Computed values

With PBE+D3(BJ), we obtain for trigonal TiSn₂S₃Se₃ (space group P3m1) a cell length a of 3.659 angstrom, a c-axis length of 17.60 angstrom, a density of 5.032 g/cm^3 and a mean nearest-neighbor separation of 2.578 angstrom.

With PBEsol, we obtain for Sn2GeSiO8 (space group Pm) a bulk modulus B of 220 GPa.

Calculations on Pb6W2O10Br3Cl (space group Amm2) (+1% uniaxial strain along [001]) with PET-OMat-S (machine-learned potential) yield a total energy per atom referenced to zero strain of 0.186 meV atom⁻¹ and a σ (uniaxial, tension positive) of 0.297 GPa.

With vdW-DF-C09, we obtain for triclinic Li₂H₆SeSO₁₀ (space group P1) (remark: doubtful) a reciprocal of the direction-averaged inverse hole effective mass of 4.325 m0.

Calculations on ZrSiS (space group P4/nmm) (+1.2% biaxial strain in the (001) plane) with PBE (remark: without LO-TO splitting) yield an ω_max(Γ) of 338 cm⁻¹. Experimentally, unstrained ZrSiS (tetragonal PbFCl-type, P4/nmm) has a highest zone-centre phonon of 347 cm⁻¹ (single crystal, 300 K, Raman spectroscopy).

Calculations on rock-salt caesium fluoride (+2% (001) biaxial strain) with MACE-MPA-0 (machine-learned potential) yield a cell volume per atom of 29.0 Å3/atom. When unstrained CsF (Fm-3m) is measured, the volume is 27.11 Å³/atom (diffraction).

With PBE0@PBE, we obtain for tetragonal MgTaNbO₆ (space group P4̄2₁m) a calculated E_gap of 5.07 eV.

Calculations on orthorhombic ScAlNb₂O₈ (space group C222) (+1.2% (010) biaxial strain) with PBEsol yield a calculated direct band gap of 1.873 eV.

With PBE, we obtain for Ba3ZrTi2O9 (space group Cmmm) (+1.6% uniaxial strain along [100]) a cell length a of 5.881 angstrom, a unit-cell parameter b of 17.31 angstrom, a c-axis length of 4.106 angstrom, a density of 5.903 g/cm^3, a mean nearest-neighbor separation of 2.181 angstrom and a minimum distance from O to its nearest neighbors of 1.989 angstrom.

With PBE, we obtain for Al5Co2MnPtNi (space group Pm) a D(E) averaged from about 0.2 eV below to about 0.2 eV above E_F of 0.493 states/eV per atom, a spin polarization near the Fermi level of -10.19 % and a maximum atom-resolved spin moment of 1.168 μB.

With SevenNet-0 (machine-learned potential), we obtain for rhombohedral Cu₂NbSbO₆ (space group R3̄) a cell volume per atom of 11.6 Å3/atom.

With MEAM (force field), we obtain for tetragonal MnCo₃ (space group P4/mmm) (-2% (001) biaxial strain) a cell volume per atom of 11.2 Å3/atom.

With PET-OMAD-S (machine-learned potential), we obtain for W4MoN5 (space group P-6m2) (remark: without LO-TO splitting) an ω_max(Γ) of 503 cm⁻¹.

Calculations on rhombohedral Sb₂Se₂Te (space group R3̄m) (+1% (0001) biaxial strain) with r2SCAN+rVV10 yield a lowest optical phonon frequency at Γ (imaginary shown as negative) of 43.14 cm⁻¹.

Calculations on ZnTe (space group P63mc) (+0.75% uniaxial strain along [11-20]) with PBEsol yield a cell volume per atom of 27.8 Å3/atom. In the lab, unstrained ZnTe (F-43m) shows a volume of 28.22 Å³/atom (diffraction).

With PBE, we obtain for tetragonal strontium zirconium oxide (uniaxial strain ε = +1.6% along [001]) (remark: doubtful) a reciprocal of the direction-averaged inverse hole effective mass of 2.507 m0.